Computed values

HSE06 gives Al3AsSb2 (P3m1) (under an applied pressure of 0.5 GPa) a calculated energy gap of 1.1 eV.
HSE06+D3(BJ) predicts that NbHf2Se6 (R-3) has a calculated energy gap of 0.0 eV.
MVS gives Ti3Ba2O8 (C2/m) a calculated energy gap of 3.2 eV.
HSE06 gives Cu4MgP2 (P4_2/mnm) ((001)-plane biaxial strain: -0.8%) a calculated energy gap of 0.0 eV.
revTPSS predicts that La2W4SiGe3C2 (I4mm) (+1.6% uniaxial strain along [110]) has a calculated energy gap of 0.0 eV.
HSE06+D3(BJ) gives In4SSe3Te2 (R3m) a calculated energy gap of 0.0 eV.
DSH predicts that MgGeO2 (P6_3mc) has a calculated energy gap of 3.0 eV.
DD-r²SCANH gives In4Si3GeO14 (P1) a calculated energy gap of 6.1 eV.
PBEsol gives CdI3 (C2) a calculated energy gap of 1.9 eV.
LDA gives AuAsS (Cm) (remark: doubtful: it relaxed to a cell whose proportions differ from the given one's by over 8%) a calculated energy gap of 0.0 eV.
HSEsol gives In2NP (P3m1) (biaxially strained by +1.5% in the (0001) plane, cell otherwise fixed) a calculated energy gap of 0.0 eV.
SCAN0 predicts that BiLaO3 (R-3) has a calculated energy gap of 5.0 eV.
PBEsol predicts that LiNa2O3 (Cm) has a calculated energy gap of 1.7 eV.
r2SCAN predicts that alpha-RbN3 has a calculated energy gap of 4.7 eV.
PBEsol predicts that Ca4PTe2Cl (I4/mmm) has a calculated energy gap of 1.5 eV.
MS2 predicts that rutile TaO2 (P42/mnm) has a calculated energy gap of 0.0 eV. As measured, TaO2 (P42/mnm) has a band gap of 0.3 eV (film, spectroscopic ellipsometry).
AM05 predicts that Sn4NiCu (P4/mmm) has a calculated energy gap of 0.0 eV.
B3PW91 predicts that BaCO3 (Imm2) has a calculated energy gap of 6.4 eV.
TPSS predicts that TaZrBa2O6 (Fm-3m) has a calculated energy gap of 0.0 eV.
PBEsol predicts that LuNa3I6 (R3) has a calculated energy gap of 3.5 eV.
HSE06 predicts that ordered In0.5Ga0.5N (P-4m2) has a calculated energy gap of 1.4 eV. Experimentally, In0.5Ga0.5N (alloy, wurtzite, P63mc) has a band gap of 1.75 eV (film, 295 K, optical absorption).
DD-r²SCANH gives SrLi2Te2 (P-3m1) a calculated energy gap of 3.7 eV.
DSH+SOC predicts that Al2In3P4N (Imm2) has a calculated energy gap of 1.5 eV.
LDA predicts that NbAuAl (P63/mmc) has a calculated energy gap of 0.0 eV.